First-principles data

Crystal & Space group & System & Functional & Remark & Result & experimental value \\
\hline
BaSrHgGe & P4/nmm & - & DFT-r2SCAN & - & atomic volume 32.2 A^3/atom & - \\
scheelite-type calcium molybdenum oxide & - & at 8 gigapascals & DD-r2SCANH & - & calculated minimum vertical band gap 5.947 eV & CaMoO4 (tetragonal scheelite, I41/a) at ambient pressure: band gap = 4.5 eV (single crystal, optical absorption) \\
Co2HfZr2S8 & C2/m & on the lattice of Mn2HfZr2S8 & DFT-PBEsol & - & net magnetic moment μ 0.19 μB/atom & - \\
SrPbCr$_2$O$_8$ & I-4m2 & - & DFT-HSE06 & - & calculated energy band gap 3.84 eV & - \\
Sc$_6$FeAg$_2$ & Amm2 & - & MACE-MPA-0 (machine-learned potential) & doubtful & compression modulus 61 GPa & - \\
TaMnSe$_5$ & P2$_1$/m & ferromagnetic (010) planes stacked antiferromagnetically & r2SCAN+rVV10 & - & ρ 6.801 g/cm3; average nearest-neighbor distance 2.504 Å & - \\
Ca$_7$Sb$_3$O$_2$ & I4/mmm & - & DFT (LDA) & - & DOS within ~0.4 eV of E$_F$ 0.422 states/eV per atom & - \\
MgCu2F12 & P-4m2 & - & r2SCAN+rVV10 & - & harmonic average of the effective mass of holes over crystal directions 1.927 mₑ & - \\